Calculated properties

1. KLaZr2O6 [I-42m]: AM05 formation energy -3.33 eV per atom
2. CuPt-ordered GaP0.5As0.5: LDA (remark: doubtful: it includes the strain energy of another functional's geometry) formation energy -0.36 eV per atom
3. CsZnBAsPO8 [P1, #1]: MACE-MPA-0 (machine-learned potential) formation energy -2.10 eV per atom
4. galena (lead sulphide) [Fm-3m, #225]: PBEsol (remark: doubtful: it includes the strain energy of another functional's geometry) formation energy -0.54 eV per atom; vs experiment: formation enthalpy = -100 kJ/mol (298 K)
5. ordered In0.5Ga0.5Se [R3m, #160]: PET-MAD-S 1.6+D3(BJ) (machine-learned potential) formation energy -0.65 eV per atom
6. lithium silver selenide LiAgSe [P21, #4]: PET-OMat-S (machine-learned potential) formation energy -0.63 eV per atom
7. ordered W0.5Mo0.5SSe [Cm, #8]: PBE+D3(BJ) formation energy -0.79 eV per atom
8. ordered ZnTe0.25S0.25Se0.5 [Pm, #6]: r²SCAN (remark: doubtful: it includes the strain energy of another functional's geometry) formation energy -0.78 eV per atom
9. Ge2SSe [P21/m]: r2SCAN+rVV10+SOC (remark: doubtful: it includes the strain energy of another functional's geometry) formation energy -0.25 eV per atom
10. CuPt-type PtAg: PBE formation energy -0.04 eV per atom
11. LaSi2TaO8 [I-4m2]: SevenNet-0 (machine-learned potential) formation energy -2.87 eV per atom
12. Ti3CN2 [P-3m1, #164]: PET-MAD-S 1.6 (machine-learned potential) formation energy -1.71 eV per atom
13. ordered Hg0.5Zn0.5S [R3m, #160]: MACE-MPA-0 (machine-learned potential) formation energy -0.44 eV per atom
14. WSiGe [Pmmn]: PET-OMat-S (machine-learned potential) formation energy -0.11 eV per atom
15. magnesium cadmium zinc oxide MgCdZnO3 [P3m1, #156]: MACE-MPA-0+D3(BJ) (machine-learned potential) formation energy -1.82 eV per atom
16. wurtzite indium monoarsenide: PBEsol formation energy -0.20 eV per atom; vs experiment: InAs (F-43m): formation enthalpy = -60 kJ/mol (298 K, thermochemical tables)
17. Sr2ZrRuO6 [I4/m]: MACE-MPA-0 (machine-learned potential) formation energy -2.66 eV per atom
18. La2Pt3AuSnSi3 [P1, #1]: PET-OMat-S (machine-learned potential) formation energy -0.88 eV per atom
19. PbCd5Se5Te [Cm, #8]: SCAN (remark: doubtful: it includes the strain energy of another functional's geometry) formation energy -0.58 eV per atom
20. orthorhombic lanthanum lutetium oxide: PBE (remark: doubtful: it includes the strain energy of another functional's geometry) formation energy -3.44 eV per atom
21. In3AlB2P3Sb3 [P31m]: PET-OMat-S (machine-learned potential) formation energy 0.00 eV per atom
22. Al5GaN4AsP [P3, #143]: PBEsol formation energy -0.78 eV per atom
23. hafnium zirconium titanium nitride HfZrTiN3 [I4mm, #107]: WC (remark: doubtful: it includes the strain energy of another functional's geometry) formation energy -2.13 eV per atom
24. ordered AgAsS1.5Te1.5 [Cm, #8]: r²SCAN (remark: doubtful: it includes the strain energy of another functional's geometry) formation energy 0.02 eV per atom
25. Cs4RbCa2As3 [I4/mmm]: AM05 formation energy -0.66 eV per atom
26. ZrNb2Ga9 [C2/m]: PBE (remark: doubtful: it includes the strain energy of another functional's geometry) formation energy -0.35 eV per atom
27. α-tin(II) oxide [P4/nmm, #129], atomically thin sheet, 1 layer thick: SevenNet-l3i5 (machine-learned potential) (remark: doubtful: it includes the strain energy of another functional's geometry) formation energy -1.26 eV per atom
28. Ta3Nb3CN5 [Pm, #6]: MACE-MPA-0 (machine-learned potential) formation energy -0.86 eV per atom
29. bulk Janus 3R-MoSSe, atomically thin sheet, 1 layer thick: r²SCAN (remark: doubtful: it includes the strain energy of another functional's geometry) formation energy -0.86 eV per atom
30. MgNSe3 [R-3, #148], atomically thin sheet, 1 layer thick: PBE+D3(BJ) formation energy 0.03 eV per atom
31. TiNbAl4 intermetallic [Amm2, #38]: PBEsol (remark: doubtful: it includes the strain energy of another functional's geometry) formation energy -0.34 eV per atom
32. barium zinc arsenide Ba3Zn2As4 [C2/m, #12]: PBE+D3(BJ) (remark: doubtful: it includes the strain energy of another functional's geometry) formation energy -0.86 eV per atom